Crystal, Space group, Case, experiment, Functional, Remark, Result
Ca2SrF6, #164, -, -, HSE06@PBE, -, computed electronic band gap 9.25 eV
γ-CuTi-type AgZr, -, -1.5% isotropic strain within the (100) plane, -, r2SCAN, -, lowest ω_opt(Γ) (< 0 if imaginary) 124.8 cm⁻¹
SbScSeTe2, #160, -, -, PET-OMAD-S (machine-learned potential), doubtful: it includes the strain energy of another functional's geometry, formation energy -0.76 eV per atom
BaPbHf2O6, P4/mmm, -, -, WC, doubtful, harmonic average of the effective mass of holes over crystal directions 1.698 m_e
Janus SnSSe, P3m1, -, "SnSSe (alloy, P-3m1): band gap = 1.59 eV (nanostructure, diffuse reflectance)", LDA, -, computed electronic band gap 0.59 eV
ZnMgBa4As4, #23, "-2.25% (001) biaxial strain, out-of-plane dimension fixed", -, PET-OMat-S (machine-learned potential), -, strain-induced change in total energy 9.194 meV/atom; mean biaxial stress (tension positive) -2.172 GPa
ZrHf2GeO8, #21, -, -, LAK, doubtful, effective mass of electrons 1.30 m_e
YSc4N5, #139, -, -, LDA, -, electronic DOS in a window of about ±0.2 eV centered on the Fermi energy 0.030 states/eV per atom
YAl2N3, Cmc21, +2% uniaxial strain along [010], -, PBEsol, -, longest Y bond length in the first coordination shell 2.387 Å; avg. transverse strain εT -0.686 %
magnesium gallate, #160, -, -, MACE-MPA-0+D3(BJ) (machine-learned potential), -, formation energy -2.36 eV per atom
LiSbZr2O6, #12, -, -, PBEsol, -, volume 16.2 Å³ per atom
InAlN2, #156, -, "Al0.5In0.5N (alloy, wurtzite, P63mc): optical gap = 2.56 eV (film, sputtered on sapphire, degenerate n-type 10^20-10^21 cm-3, Burstein-Moss shifted)", GW (G0W0@PBE), -, computed smallest direct gap 1.863 eV